* BaInBi (P3m1, no. 156): PET-MAD-S 1.6 (machine-learned potential) volume 37.6 Å³/atom
* Ti3Pt (Pm-3n, no. 223): LDA volume 15.0 Å³/atom; vs observed: volume 15.91 Å³/atom (diffraction)